First-principles data

Crystal, Space group, System, lab value, Theory, Remark, Volume [Å³ per atom]
eta-Cu2In, "P63/mmc, #194", -, -, PBE, -, 15.6
TaNb2WO8, P-1, -, -, PET-OMat-S (machine-learned potential), -, 12.4
HfC, "P63/mmc, #194", -, -, PBE, -, 14.9
ZrTiO4, Cmmm, -, -, AM05+U, -, 11.7
Pb2Hg3S5, "I-4m2, #119", -3% equibiaxial strain in (001), -, PET-OMat-S (machine-learned potential), -, 29.8
YSc2N3, P-3m1, -1% biaxial strain in the (10-10) plane, -, CHGNet 0.3.0 (machine-learned potential), -, 12.5
Pb2ZnSe3, Immm, -, -, PBE, -, 26.5
CoCu, P3m1, +1.5% biaxial strain in the (0001) plane, -, optB88-vdW, -, 11.5
γ-MoC, -, -, -, LDA, -, 10.0
InB2P3, "P3m1, #156", -, -, PET-MAD-S 1.6 (machine-learned potential), -, 16.1
InAuS3, "C2/c, #15", +2.4% equibiaxial strain in (100), -, PBE, -, 23.7
IrNiCu, "P3m1, #156", -, -, PBEsol, -, 12.2
ordered PbZr0.5Ti0.5O3, "P4/mmm, #123", -, -, PBE+rVV10L, -, 13.4
CsCdClI2, Pmmm, +0.5% biaxial strain in the (010) plane, -, PET-MAD-S 1.6 (machine-learned potential), -, 37.6
GeS2, "Ibam, #72", -, GeS2 (I-42d): volume = 22.88 Å³/atom (diffraction), PET-OMat-S+D3(BJ) (machine-learned potential), doubtful: it relaxed to a cell whose proportions differ from the given one's by over 8%, 25.7
RhGe, Pnma, -, volume = 15.01 Å³/atom (diffraction), PBE, -, 15.5